First-principles data

r²SCAN gives Ga₂Te₃ (I4₁md) ((001) biaxial strain, ε = +0.75%) a strain normal to the (001) plane of -0.337 %.
GFN1-xTB (tight binding) gives Ge₃C (P3m1) an elastic Debye temperature of 311.8 K.
B3PW91 predicts that GeSi₂ (P-3m1) has a computed smallest direct gap of 2.376 eV.
PBEsol+DMFT gives Sr2Na2NiO2Se2 (I4/mmm) a computed band gap of 2.2 eV.
PET-OMAD-S (machine-learned potential) predicts that rhombohedral Al₄C₃ ((11-20) biaxial strain, ε = +1.5%) has a volume of 12 Å³ per atom. In the lab, unstrained Al4C3 (R-3m) shows a volume of 11.42 Å³/atom (diffraction).
GGA-PBEsol predicts that CaInN (P4/nmm) has a volume of 18 Å³ per atom.
revTPSS predicts that ScRhPt₂ (P4/mmm) (+2% [100] uniaxial strain) has a computed band gap of 0.0 eV.
DD-RSH-CAM predicts that Ga2SeS (R3m) has a computed smallest direct gap of 2.509 eV.
vdW-DF3-opt2 gives InGaY₄N₆ (Cm) a computed smallest direct gap of 0.992 eV.
PET-OMAD-S (machine-learned potential) gives KRhO₂ (P6₃/mmc) a shear modulus (Hill average) of 73.55 GPa, a Young's modulus (Hill average) of 184.9 GPa, an elastic constant C11 of 272.0 GPa, an elastic constant C12 of 96.40 GPa, an elastic constant C13 of 57.46 GPa and an elastic constant C33 of 197.4 GPa.
SevenNet-l3i5 (machine-learned potential) gives CaSn2O5 (Cmcm) an energy of formation of -2.0 eV per atom.
HSE gives MnS (Cmc2₁) a net moment of 0.0 μB per atom.
rMS-RPBEl gives Mo2ZrN (Cmmm) an energy of formation of -0.3 eV per atom.
BEEF-vdW predicts that Ga₅AlN₄As₂ (P3m1) has a density of states within about 0.4 eV of the Fermi level of 0.118 states/eV per atom.
GFN1-xTB (tight binding) predicts that wurtzite InP (P6₃mc) (-0.8% [11-20] uniaxial strain) has a lowest optical phonon at the zone centre (negative if imaginary) of 45.57 cm⁻¹.
HSE predicts that VZn₅ (P2/m) (with the lattice vectors of ZrZn₅) (remark: without LO-TO splitting) has a top optical phonon of 205 cm⁻¹.